Li2Zn2GaSb in No. 6, neutral Ga_Sb (next to 6 Li and 5 Zn), 36-atom simulation cell | r²SCAN+SOC | near-Fermi-level density of states (DOS, window half-width ≈ 0.4 eV) 0.227 states/eV per atom
ordered Hf0.75Ti0.25N in No. 2, vanadium-for-hafnium substitution (site 2 of 2), biaxially strained by +1.5% in the (010) plane ({110} in cubic notation), substituted fraction 1/12 | DFT-PBE | near-Fermi-level density of states (DOS, window half-width ≈ 0.4 eV) 0.398 states/eV per atom | spin polarisation of the electronic states near the Fermi level 1.39 %
Ti2AlN in P63/mmc | DFT-PBE | near-Fermi-level density of states (DOS, window half-width ≈ 0.4 eV) 0.447 states/eV per atom
FeCu3Co4Mn4Ni4 in I4mm | DFT-PBEsol | near-Fermi-level density of states (DOS, window half-width ≈ 0.4 eV) 0.969 states/eV per atom | spin polarisation of the electronic states near the Fermi level 4.27 % | largest on-site spin moment 2.797 Bohr magnetons
FeNiSi in No. 63 | DFT-r2SCAN (remark: not the ground state) | near-Fermi-level density of states (DOS, window half-width ≈ 0.4 eV) 0.569 states/eV per atom | spin polarisation of the electronic states near the Fermi level -38.36 % | largest on-site spin moment 2.124 Bohr magnetons
Hf5CN4 in No. 166, neutral V_N (site 1 of 2), 30-atom simulation cell | PW91 | near-Fermi-level density of states (DOS, window half-width ≈ 0.4 eV) 0.263 states/eV per atom
CSi5 in No. 119 | LAK | near-Fermi-level density of states (DOS, window half-width ≈ 0.4 eV) 0.032 states/eV per atom
Mo7RuN8 in No. 164, Nb_Mo (site 3 of 4), doped with 14.3% niobium | DFT-PBE | near-Fermi-level density of states (DOS, window half-width ≈ 0.4 eV) 0.471 states/eV per atom
Si6C5Ge in P1, neutral C vacancy (site 1 of 5), 24-atom cell | DFT (LDA) | near-Fermi-level density of states (DOS, window half-width ≈ 0.4 eV) 0.087 states/eV per atom
BaIr2P2 in No. 139 | DFT-r2SCAN | near-Fermi-level density of states (DOS, window half-width ≈ 0.4 eV) 0.433 states/eV per atom
ordered InP0.5Sb0.5 in No. 160, Cd_In (next to 1 P and 3 Sb), doped with 7.14% cadmium | DFT-PBE | near-Fermi-level density of states (DOS, window half-width ≈ 0.4 eV) 0.142 states/eV per atom
LaB6 in No. 221 | DFT-PBE | near-Fermi-level density of states (DOS, window half-width ≈ 0.4 eV) 0.114 states/eV per atom
Fe3Ni2 in No. 123 | DFT-r2SCAN | near-Fermi-level density of states (DOS, window half-width ≈ 0.4 eV) 0.645 states/eV per atom | spin polarisation of the electronic states near the Fermi level -56.41 % | largest on-site spin moment 2.908 Bohr magnetons [experiment: Fe0.6Ni0.4 (alloy, Fm-3m): ordered moment 2.44 μB (polycrystal, for Fe, 298 K, disordered, neutron scattering)]
NbWS3Se in No. 156, As_S (site 3 of 3), doped with 8.33% arsenic | optB86b-vdW (remark: doubtful) | near-Fermi-level density of states (DOS, window half-width ≈ 0.4 eV) 0.495 states/eV per atom
C15 HfZn2 in No. 227 | DFT-PBEsol (remark: doubtful: the average over energy may be far from the value at the Fermi level itself, and can even change the other way) | near-Fermi-level density of states (DOS, window half-width ≈ 0.4 eV) 0.904 states/eV per atom
La2Zn17 in No. 166, Ca_La, sublattice concentration 1/4 | DFT-r2SCAN | near-Fermi-level density of states (DOS, window half-width ≈ 0.4 eV) 0.264 states/eV per atom
Cu15Al4 in No. 123, Li_Cu (site 5 of 6), doped with 3.33% lithium | DFT-PBE | near-Fermi-level density of states (DOS, window half-width ≈ 0.4 eV) 0.314 states/eV per atom
PtNi2Al3 in No. 65, Ga_Al (14-fold site), doped with 16.7% gallium | rev-vdW-DF2 | near-Fermi-level density of states (DOS, window half-width ≈ 0.4 eV) 0.396 states/eV per atom
NbWS2Te2 in P3m1 | r²SCAN+rVV10 (remark: doubtful: the average over energy may be far from the value at the Fermi level itself, and can even change the other way) | near-Fermi-level density of states (DOS, window half-width ≈ 0.4 eV) 0.434 states/eV per atom
ordered Ta0.5Nb0.5P in No. 8, Hf_Nb (site 1 of 3), sublattice concentration 1/9 | DFT-PBEsol | near-Fermi-level density of states (DOS, window half-width ≈ 0.4 eV) 0.239 states/eV per atom
MoSi4C5 in P3m1, N substituting for C (site 5 of 5), 5% N | AM05 | near-Fermi-level density of states (DOS, window half-width ≈ 0.4 eV) 0.254 states/eV per atom
Mg2PdAg in No. 123 | DFT-PBE | near-Fermi-level density of states (DOS, window half-width ≈ 0.4 eV) 0.350 states/eV per atom
cubic Laves phase Be2Cu, Zn_Cu, sublattice concentration 1/8 | DFT-r2SCAN | near-Fermi-level density of states (DOS, window half-width ≈ 0.4 eV) 0.156 states/eV per atom
LaMnSi in No. 129 | DFT-PBE | near-Fermi-level density of states (DOS, window half-width ≈ 0.4 eV) 0.819 states/eV per atom | spin polarisation of the electronic states near the Fermi level -46.34 % | largest on-site spin moment 1.965 Bohr magnetons [experiment: ordered moment 3.27 μB (for Mn, at 1.4 K, by neutron diffraction, on a polycrystal)]